crystal & symmetry & case & functional & result & experiment \\
\hline
ZrGeO4 & I41/a & -1.5% biaxial strain in the (001) plane & HSEsol & computed minimum direct band gap 6.082 eV & - \\
SO$_{2}$ & #41 & +0.8% uniaxial strain along [100] & B1WC & computed minimum direct band gap 5.008 eV; median of the energy distribution of optical transitions 11.22 eV & - \\
ordered Cs$_{1.5}$Rb$_{0.5}$KBi & #156 & - & DFT (r2SCAN) & computed minimum direct band gap 0.418 eV & - \\
RbZnAuTe$_{2}$ & #67 & +2.4% biaxial strain in the (010) plane & hybrid DFT (HSE06) & computed minimum direct band gap 2.483 eV; elastic strain energy 3.201 meV/atom; average of the two in-plane principal stresses (tension taken as positive) 0.639 GPa & - \\
C$_{18}$H$_{10}$Cl$_{2}$O$_{2}$S$_{2}$ & #2 & at 1.5 GPa & GW (G0W0@HSE06) & computed minimum direct band gap 3.020 eV & C18H10Cl2O2S2 (P-1) at ambient pressure: optical gap = 2.08 eV (295 K, optical spectroscopy) \\
BeZn3S4 & P-43m & - & GLLB-SC & computed minimum direct band gap 4.473 eV & - \\
C7H6N4Se3 & P-1 & on the lattice of C7H6N4S3 & HSE12s & computed minimum direct band gap 2.206 eV; hole effective mass m$_{h}$* harmonically averaged over directions 2.580 m₀ & - \\
InSeI & #156 & - & HSE06+D3 & computed minimum direct band gap 2.556 eV & - \\
Zr$_{2}$TiSe$_{6}$ & #162 & - & hybrid DFT (HSE06) & computed minimum direct band gap 1.358 eV & - \\
ordered Cd$_{0.125}$Mg$_{0.875}$S$_{0.75}$Se$_{0.25}$ & #156 & - & DFT (LDA) & computed minimum direct band gap 2.319 eV & - \\
Ti$_{5}$Pt$_{3}$Ni$_{2}$Ge$_{5}$ & #5 & at 10 GPa & HSE12 & computed minimum direct band gap 1.440 eV & - \\
fergusonite YNbO$_{4}$ & #15 & -2.25% biaxial strain in the (010) plane & hybrid DFT (HSE06) & computed minimum direct band gap 5.481 eV; elastic strain energy 14.97 meV/atom; average of the two in-plane principal stresses (tension taken as positive) -8.673 GPa & unstrained YNbO4 (C2/c): optical gap = 4.3 eV (luminescence excitation spectrum) \\
ordered Cd$_{0.5}$Zn$_{0.5}$S$_{0.5}$Se$_{0.5}$ & #160 & +3.38% shear strain between [1-100] and [0001] & vdW-DF-C09 & computed minimum direct band gap 0.812 eV & Cd0.5Zn0.5S0.5Se0.5 (wurtzite, P63mc): band gap = 2.43 eV (film, 300 K, optical transmission) \\
Zr3Se5Te & R3 & - & r2SCAN+D3(BJ) & computed minimum direct band gap 1.113 eV & - \\
β-CuCNS & R3m & +1.6% uniaxial strain along [11-20] & DSH & computed minimum direct band gap 4.802 eV & CuCNS (rhombohedral beta-CuCNS, R3m): smallest direct gap = 3.84 eV (film, UV-vis absorption) \\
cinnabar HgTe & - & -3.6% uniaxial strain along [0001] & DFT-PBEsol & computed minimum direct band gap 0.327 eV & unstrained HgTe (F-43m): band gap = 0 eV (a semimetal, at an unstated temperature) \\